Simulation summary

When neutral antisite scandium on the bismuth sublattice in Sc4SnBiN2 [P-6m2] (32-site supercell) is calculated with HSE06, the near-Fermi-level density of states (DOS, window half-width ≈ 0.4 eV) is 0.383 states/eV per atom.
We ran PET-MAD-S 1.6+D3(BJ) (machine-learned potential) on Rb5Au3O2 [Pbam] and found that its mean atomic volume is 29 A^3/atom. In experiments on it, the volume is 29.92 Å³/atom (diffraction).
We ran PBEsol on a platinum dopant on a molybdenum site in TaMoN [P4/nmm] (1 of 8 replaced) and found that its energy of substitution is 0.9 eV.
We ran HSE06 on a neutral antimony monovacancy (site 2 of 7) in In5Al3PSb7 [Pm] (32-site supercell) and found that its computed E_gap (HOMO-LUMO) is 0.000 eV.
We ran PBEsol on Ba3IrO7 [P4/mbm] and found that its bulk elastic modulus is 84 GPa.
When an arsenic dopant on an iron site in FeB [Cmcm] (1 of 12 replaced) is calculated with HSEsol, the near-Fermi-level density of states (DOS, window half-width ≈ 0.4 eV) is 0.239 states/eV per atom, the spin polarisation of the electronic states near the Fermi level is -22.30 %, the total spin magnetic moment of the cell is 29.52 Bohr magnetons and the largest atomic spin magnetic moment is 2.922 Bohr magnetons.
We ran r²SCAN+rVV10 on a (010)-oriented surface of MnGa2O4 [C2/m] (4.5 Å thick film) (remark: not the ground state) and found that its ionization potential is 4.5 eV.
We ran r2SCAN on a (10-11)-oriented surface of hcp Al [P63/mmc] (19.6 Å thick film) and found that its surface energy σ is 1.0 J/m2. As measured, Al (Fm-3m) has a mean surface energy of 0.98 J/m².